First-principles data

Stillinger-Weber (force field) gives wurtzite cadmium telluride [P6_3mc] a volume per atom of 34.0 A^3/atom. Experimentally, CdTe (F-43m) has a volume of 34.01 Å³/atom (diffraction).
TPSS predicts that NbW2CN2 [Cm] (ordered Cm structure with 56% unlike-atom pairs) has a DOS near E_F (about ±0.4 eV) of 0.377 states/eV per atom.
DFT (LDA) predicts that ZrSiO4 (zirconium orthosilicate) [F-43m] has a volume per atom of 22.8 A^3/atom. Experiment gives ZrSiO4 (I41/amd) a volume of 10.86 Å³/atom (diffraction).
optB88-vdW gives rock-salt VC [Fm-3m] (at 15 GPa) a volume per atom of 8.7 A^3/atom. Experiment gives VC (Fm-3m) at ambient pressure a volume of 9.14 Å³/atom (diffraction).
DFT-r2SCAN predicts that BeTeO4 [I-4] (remark: doubtful) has a hole eff. mass (directional harmonic avg.) of 2.402 m0.
DFT-PBEsol gives ZrHf3N2 [Amm2] (pressurized to 10 GPa) a DOS near E_F (about ±0.2 eV) of 0.425 states/eV per atom.
DFT-PBEsol gives Ga3Mo2 [P4/m] (using the Ta2Ga3 cell parameters) an average nearest-neighbour interatomic distance of 2.554 Å and a Mo-site bond length averaged over the 12 nearest neighbours of 2.846 Å.
DFT-PBE gives Cd4PTe2Br [Pmm2] a volume per atom of 34.1 A^3/atom.
DFT-PBEsol predicts that α-zirconium [P6_3/mmc] has an elastic-constant Debye temperature T_D of 256.6 K. In experiments on it, the Debye temperature is 291 K (low-temperature value).
DFT (LDA) gives PbScPCl2 [P-6m2] a hole eff. mass (directional harmonic avg.) of 1.215 m0.
DFT-PBEsol predicts that PdCo [R-3m] (ε_[0001] = -1%, uniaxial) has a strain averaged over the two transverse directions of 0.246 %.
SevenNet-0 (machine-learned potential) predicts that NiCoSi4 [R-3m] (ε_[1-100] = +0.5%, uniaxial) has an E(ε) − E(0) of 0.054 meV atom⁻¹ and a uniaxial stress (+ tensile, − compressive) of 0.245 GPa.
PET-MAD-S 1.6 (machine-learned potential) gives Al4Ga3ScN8 [Pm] (remark: without LO-TO splitting) a maximum zone-center phonon frequency (no LO-TO splitting) of 789 1/cm.
HSE06@PBE predicts that In2SeS [P3m1] (pressurized to 6 GPa) has a calculated lowest direct bandgap of 1.543 eV.
PET-OMAD-S (machine-learned potential) gives SnSi2C3 [P3m1] (-3% biaxial strain parallel to (0001)) a volume per atom of 11.8 A^3/atom.
DFT-PBE predicts that MnI2 (manganese diiodide) [C2/m] (uniaxial [010] strain of +1.6%, laterally clamped) has a largest single-site spin moment (m_max) of 4.230 μ_B. In experiments on unstrained MnI2 (CdI2 type, P-3m1), the ordered moment is 4.6 μB (for Mn, helimagnetic phase).
BLYP predicts that CuNi3 [Cmmm] has a magnetic moment of 0.38 μ_B/atom.
DFT-PBEsol gives GaRbOSe [Pmm2] a volume per atom of 23.3 A^3/atom.
GW (G0W0 from PBEsol) predicts that Ge5Si3 [P3m1] (remark: doubtful: the step to a band edge, which was taken from another method's bands, may not hold here) has a calculated band gap of 0.71 eV.
DFT-PBEsol gives WSe3 (tungsten triselenide) [P4/nmm] a volume per atom of 33.4 A^3/atom.
HSE06@PBE gives theta-aluminium oxide (-3% equibiaxial strain in (001), other strain components zero) a calculated band gap of 7.05 eV. In experiments on unstrained Al2O3 (θ, C2/m), the band gap is 7.4 eV.
DFT-PBEsol gives NiAs2 (nickel diarsenide) [Fm-3m] (ε_[110] = +0.5%, uniaxial) (remark: without LO-TO splitting) a maximum zone-center phonon frequency (no LO-TO splitting) of 178 1/cm.
PET-OMAD-S (machine-learned potential) predicts that LiPtGa2 [Fm-3m] has a lowest optical-branch frequency at the BZ center (negative for an imaginary mode) of 137.7 1/cm.
PET-OMAD-S (machine-learned potential) predicts that CuLiB2C2 [Imm2] (ε_[001] = +0.8%, uniaxial) has an E(ε) − E(0) of 0.627 meV atom⁻¹ and a uniaxial stress (+ tensile, − compressive) of 3.191 GPa.
PET-MAD-S 1.6 (machine-learned potential) predicts that InTe2 [P-3m1] (+1% biaxial strain parallel to (001)) has an average in-plane normal stress (+ tensile, − compressive) of 0.688 GPa.
DFT-PBE predicts that VNbTi2O8 [Pmmm] has an E_form of -2.75 eV per atom.
DFT-PBEsol gives WTa3 [P4/mmm] a volume per atom of 17.0 A^3/atom.
MS2 predicts that TiGe [F-43m] (remark: without LO-TO splitting) has a maximum zone-center phonon frequency (no LO-TO splitting) of 283 1/cm.
DFT-PBEsol gives Cu3PS4 (copper thiophosphate) [Pmn2_1] ([100], [001] shear strain component = +2.25%) a lowest optical-branch frequency at the BZ center (negative for an imaginary mode) of 65.72 1/cm.
DFT-PBEsol gives NiPtTi2Si2 [P2_1/m] (remark: doubtful: the average over energy may be far from the value at the Fermi level itself, and can even change the other way) a DOS near E_F (about ±0.4 eV) of 0.515 states/eV per atom.
DFT-PBEsol gives Cs2LiInCl6 [P4/mmm] (+3.6% uniaxial strain along [110]) an a-axis lattice constant of 5.210 Å, a c-axis lattice parameter of 10.47 Å, a calculated density of 3.510 g/cm^3, an average nearest-neighbour interatomic distance of 2.708 Å, a minimum first-shell coordination distance d_min of Cs of 3.432 Å and a longest Cs–neighbour distance in the first coordination sphere of 3.432 Å.
DFT-PBE predicts that BAlAsSb [P3m1] has a bulk modulus K of 77 GPa.